First-principles data

formula  space group  system  method  remark  result  experiment
TiSi (titanium monosilicide)  Fm$\bar{3}$m, #225  (110) surface plane, 9.0 Å thick layer  PBEsol  doubtful: it includes the strain energy of another functional's geometry  surface energy per unit area 2.18 J m-2  -
Pb4Sn4S4Te3Se  R3m  -  PET-OMat-S (machine-learned potential)  -  volume per atom 29.6 Å³/atom  -
ordered Ga$_{0.8}$Al$_{0.2}$Sb  R3m, #160  (11$\bar{2}$0) surface plane, 8.8 Å thick layer  PBEsol  -  calculated band gap E$_{g}$ 0.56 eV  Ga0.8Al0.2Sb (alloy, F-43m): band gap = 0.94 eV (300 K, cast ingot, p-type 8.6e17 to 2.8e18 cm-3, optical)
ordered Zr$_{0.5}$Ti$_{0.5}$Si  Pmc2$_{1}$, #26  (010) surface plane, 10.3 Å thick layer  PBEsol  -  work function Φ 3.80 eV  -
B2 cesium hydride  -  (110) surface plane, 13.6 Å thick layer  PBE  -  surface energy per unit area 0.15 J m-2  -
alpha-cristobalite silica  P4$_{1}$2$_{1}$2, #92  (100) surface plane, 4.9 Å thick layer  HSE06@PBE  -  calculated minimum direct band gap 7.776 eV  bulk SiO2 (P42/mnm): optical gap = 8.75 eV (single crystal, 290 K, optical absorption threshold)
TaWS$_{4}$  -  chlorine replacing sulfur (Cl$_\text{S}$) (next to 1 Ta and 2 W) in a sheet, 12.5% Cl substitution  revPBE  -  density of states within about 0.4 eV of the Fermi energy 0.265 states/eV per atom  -
Ge5SiN8  Pm  In substituting for Ge (site 3 of 5), 10% In  r2SCAN  -  total spin moment per cell 1 μB; largest local magnetic moment (spin contribution) 0.397 μB  -
IrNi$_{2}$Au  Pmmm, #47  (110) surface plane, 4.3 Å thick layer  PBE  doubtful  magnetic moment 0.54 μ_B/atom  -
Si3Ge2Sn  P3m1  -  r2SCAN  -  hole conductivity effective mass (directional harmonic mean) 0.145 m_e  -
Mo$_{2}$Co$_{2}$Ni  I4/mmm, #139  -  PET-OMat-S (machine-learned potential)  without LO-TO splitting  highest phonon wavenumber at q = 0 (without LO–TO splitting) 265 cm^-1  -
SiC$_{2}$ (silicon dicarbide)  P$\bar{3}$m1, #164  -  non-SCC DFTB (tight binding)  -  volume per atom 9.3 Å³/atom  -